Simulation summary

tetragonal OScTi in P4/nmm, no. 129 | DFT (r2SCAN) | shear modulus: 75 GPa | Young's modulus: 193 GPa
zinc-blende GeSi in F-43m | strained cells' stresses (r2SCAN+rVV10) | longitudinal modulus, as AMSET was given it: 171 GPa
BaVSi2O7 in I4/m | r2SCAN+U | largest atomic moment: 0.70 μB | magnetisation: 0.00 T | lead of parallel spins over the best other order: -2 meV per magnetic atom
antiperovskite Mg$_{3}$NSb, carriers: holes | PBEsol, with HSE06's band energies | hole mobility from full matrix elements, along the best axis: 260 cm²/(V s) | weighted hole mobility, the mobility times the density-of-states mass to the power 3/2: 110 cm²/(V s) | momentum relaxation time of holes: 51 fs | size of the Seebeck coefficient with 10¹⁸ holes per cm³, by that model: 370 μV/K | acoustic phonons' share of the holes' resistance, to the nearest 5%: 0.00 % | holes' density-of-states mass on HSE06's bands: 0.57 mₑ
cubic GeNi$_{4}$O$_{8}$Ti in F$\bar{4}$3m, no. 216 | Boltzmann equation in r2SCAN+U | share of the lattice thermal conductivity that is tunnelling between modes at 300 K by the Boltzmann equation in r2SCAN+U: 1.70 % | mean width of the phonons, as a share of their frequency, in r2SCAN+U at 300 K: 1.1 %
MgBe2N2 in P-3m1 | r2SCAN+rVV10 | theoretical band gap: 4.76 eV
trigonal BaMg$_{2}$Sb$_{2}$ in P$\bar{3}$m1, no. 164 | derived from AMSET without the carriers' screening of phonons (r2SCAN's bands fitted to HSE06's, with spin-orbit coupling), and from the phonons' Boltzmann equation (r2SCAN+rVV10) | peak figure of merit with holes at 900 K for the lattice scaled from 300 K: 0.394
monoclinic LuNa$_{3}$O$_{8}$P$_{2}$ in C2/m, no. 12 | r2SCAN0 | electronic permittivity: 2.46 | lowest optical vibration at Γ: 56 cm⁻¹ | highest vibration at Γ, with the longitudinal shift: 1234 cm⁻¹
monoclinic CuO$_{4}$P in C2/c, no. 15 | DD-r2SCANH with spin-orbit coupling | excess of the least direct gap over the band gap by DD-r2SCANH: 0.00 eV
(100)-oriented tetragonal FeIrO$_{4}$ surface in I4$_{1}$md, no. 109 | DFT (r2SCAN) | surface energy: 1.20 J/m2
monoclinic O$_{6}$Se$_{2}$Ti in P2$_{1}$/c, no. 14 | DFT (r2SCAN) | lattice thermal conductivity along a at 300 K by the Boltzmann equation in r2SCAN: 1.75 W/(m K) | lattice thermal conductivity along b at 300 K by the Boltzmann equation in r2SCAN: 1.50 W/(m K) | lattice thermal conductivity along c at 300 K by the Boltzmann equation in r2SCAN: 1.08 W/(m K) | free path beyond which half of the heat is carried at 300 K by the Boltzmann equation in r2SCAN: 2.0 nm | mean lattice thermal conductivity with one isotope of each element at 300 K by the Boltzmann equation in r2SCAN: 1.47 W/(m K) | share of the heat-carrying phonons' scattering that is by four-phonon collisions at 300 K by the Boltzmann equation in r2SCAN: 29.5 %
orthorhombic PtSeY$_{2}$ in Cmcm, no. 63 | Eliashberg theory (on r2SCAN's linear response, with PBEsol's spin-orbit correction) | Sommerfeld coefficient γ in r2SCAN, with any correction for spin-orbit coupling: 7.43 mJ/(mol K²) | superconducting temperature by anisotropic Eliashberg theory in r2SCAN, with any correction for spin-orbit coupling: 0.3 K | electron-phonon coupling λ: 0.43 | superconducting temperature by isotropic Eliashberg theory: 0.3 K | London penetration depth without defects in r2SCAN, with any correction for spin-orbit coupling: 85 nm | coherence length without defects in r2SCAN, with any correction for spin-orbit coupling: 1213 nm
In2WO6 in P42/mnm | hybrid DFT (HSE06) | net moment: 0.00 μB/atom
orthorhombic BeCd$_{3}$O$_{4}$ in Pmn2$_{1}$, no. 31 | hybrid DFT (HSE06) | theoretical least direct gap: 1.84 eV
MgZn2S3 in Cmc21 | Boltzmann equation in the hybrid HSE06 | share of the lattice thermal conductivity that is tunnelling between modes at 300 K by the Boltzmann equation in HSE06: 0.93 % | ratio of the best direction's lattice thermal conductivity to the worst's at 300 K by the Boltzmann equation in HSE06: 1.16 | lattice thermal conductivity in its worst direction at 300 K by the Boltzmann equation in HSE06: 14.44 W/(m K) | mean width of the phonons, as a share of their frequency, at 300 K by the Boltzmann equation in HSE06: 1.27 % | mean lattice thermal conductivity at 300 K by the Boltzmann equation in HSE06: 15.52 W/(m K) | mean lattice thermal conductivity in HSE06 at 300 K in grains of 20 nm: 2.83 W/(m K)
cubic F$_{6}$MoNaTl$_{2}$ in Fm$\bar{3}$m, no. 225 | r2SCAN+U | energy of formation: -2.56 eV/atom
Na6Cu9(PO4)8 in P-1 | r2SCAN+U | theoretical least direct gap: 2.10 eV
tetragonal SSb$_{4}$Sc$_{5}$ in I4/mmm, no. 139 | r2SCAN+rVV10 | net moment: 0.00 μB/atom
hexagonal Cu$_{5}$Ge in P$\bar{6}$2m, no. 189, spin-orbit: if heavy | phonons alone in r2SCAN, at 300 K | phonon-limited resistivity at 300 K in r2SCAN, with any correction for spin-orbit coupling: 7.26 μΩ cm | mean free path of electrons at 300 K in r2SCAN, with any correction for spin-orbit coupling: 12.3 nm
orthorhombic AlSnV$_{4}$ in Cmmm, no. 65 | DFT (r2SCAN) | root-mean-square Fermi velocity: 1.72 10⁵ m/s | plasma frequency along a: 2.42 eV | plasma frequency along b: 0.69 eV | plasma frequency along c: 2.60 eV
tetragonal AgGaGeSe$_{4}$ in I$\bar{4}$, no. 82 | DFT (r2SCAN) | energy of formation: -0.45 eV/atom
monoclinic In$_{3}$Se$_{2}$Te$_{2}$ in C2/m, no. 12 | rev-vdW-DF2 | density: 6.34 g/cm³ | energy above competing phases: 17 meV/atom | states at Fermi level: 0.23 per eV per atom
triclinic BiNbO$_{4}$ in P$\bar{1}$, no. 2 | hybrid DFT (HSE06) | theoretical band gap: 3.85 eV; vs observed: optical gap 3.36 eV (at an unstated temperature, by diffuse reflectance, on a polycrystal)
wurtsalt N$_{2}$ZnZr in P3m1, no. 156 | DFT (r2SCAN) | density: 6.23 g/cm³ | energy above competing phases: -57 meV/atom | cohesive energy: 5.30 eV/atom
orthorhombic BiLi$_{3}$O$_{4}$ in Pnma, no. 62 | DFT (r2SCAN) | volume: 12.3 Å³/atom
tetragonal Cu$_{2}$GeSe$_{4}$ in I$\bar{4}$2m, no. 121 | r2SCAN+rVV10, from the Fermi surface | mean plasma frequency: 3.42 eV
tetragonal CdO$_{5}$Zn$_{4}$ in I$\bar{4}$m2, no. 119 | DFT (r2SCAN) | bulk modulus: 140 GPa
Ba4InBi4 in P-43n | DFT (r2SCAN) | density: 6.35 g/cm³ | energy above competing phases: 34 meV/atom | cohesive energy: 3.17 eV/atom | states at Fermi level: 0.62 per eV per atom
monoclinic BiSb$_{3}$Se$_{6}$ in P2$_{1}$/m, no. 11 | r2SCAN+rVV10 | density: 6.23 g/cm³ | energy above competing phases: 4 meV/atom | cohesive energy: 3.04 eV/atom
trigonal Ca$_{9}$O$_{2}$Pb$_{3}$ in P$\bar{3}$m1, no. 164 | DFT (r2SCAN) | net moment: 0.00 μB/atom
(0001)-oriented trigonal Cs$_{2}$In$_{4}$O$_{7}$ surface in P$\bar{3}$1m, no. 162 | r2SCAN+rVV10 | surface energy: 0.87 J/m2
orthorhombic EuIrZn$_{2}$ in Cmcm, no. 63 | DFT (r2SCAN) | net moment: 0.00 μB/atom